DFT results

| Crystal | Space group | System | Theory | Cell volume per atom [Å^3/atom] | observed |
|---|---|---|---|---|---|
| NbRuCu2 | P4/mmm | - | HISS+SOC | 13.6 | - |
| zinc-blende GaN | F-43m | - | AFQMC | 11.4 | GaN (P63mc): volume 11.52 Å³/atom (diffraction) |
| Ta<sub>3</sub>TiCo<sub>2</sub> | Fmm2 | - | PET-OMat-S (machine-learned potential) | 15.3 | - |
| LaPtAl4Ge2 | R-3m | - | r²SCAN | 20.5 | - |
| SrPt<sub>3</sub>Ga<sub>2</sub> | P6/mmm | - | r²SCAN | 18.4 | - |
| NaAg2InCl6 | R3 | - | LDA | 22.3 | - |
| WInO4 | P21/c | -3.6% uniaxial strain along [100] | GGA-PBEsol | 11.9 | - |
| V3Ir | Fm-3m | - | GGA-PBEsol | 13.0 | V3Ir (Pm-3n): volume 13.70 Å³/atom (diffraction) |
| GaScIn<sub>2</sub>N<sub>4</sub> | Cm | +1% biaxial strain in the (100) plane | r²SCAN | 11.7 | - |
| Si7C | I-42m | at 7.5 GPa | vdW-DF2 | 16.9 | - |
| MgPt<sub>2</sub>Si<sub>2</sub> | C2/m | - | r²SCAN+rVV10 | 16.4 | - |
| SrN<sub>3</sub>I | P2<sub>1</sub>/m | - | vdW-DF-cx | 19.8 | - |